Computed values

When CuBe in R-3m is calculated with DFT (PBEsol), the modulus of rigidity is 92 GPa and the Young's modulus of elasticity is 228 GPa.
We ran DFT (r2SCAN) on Li<sub>2</sub>Ti<sub>3</sub>O<sub>6</sub> in I4<sub>1</sub>/amd and found that its modulus of rigidity is 120 GPa and its Young's modulus of elasticity is 293 GPa.
When LaSbSe in P4/nmm is calculated with r2SCAN+rVV10, the modulus of rigidity is 37 GPa and the Young's modulus of elasticity is 95 GPa.
When HgGa2Si4Se2 in P63/mmc is calculated with r2SCAN+rVV10, the modulus of rigidity is 23 GPa and the Young's modulus of elasticity is 57 GPa.
We ran DFT (PBEsol) on AlO(OH) in R3m and found that its modulus of rigidity is 74 GPa and its Young's modulus of elasticity is 187 GPa. Experiment gives AlO(OH) (Pmn21) a shear modulus of 145.2 GPa (single crystal, Brillouin scattering).
When MgAlTi<sub>6</sub>N<sub>8</sub> in Fm-3m is calculated with DFT (r2SCAN), the modulus of rigidity is 208 GPa and the Young's modulus of elasticity is 499 GPa.
We ran DFT (r2SCAN) on Sr<sub>2</sub>YbMgSi<sub>2</sub>O<sub>8</sub> in P2<sub>1</sub>/c and found that its modulus of rigidity is 60 GPa and its Young's modulus of elasticity is 153 GPa.
We ran DFT (r2SCAN) on VCrPdAu in I-4m2 and found that its modulus of rigidity is 72.1 GPa and its Young's modulus of elasticity is 186 GPa.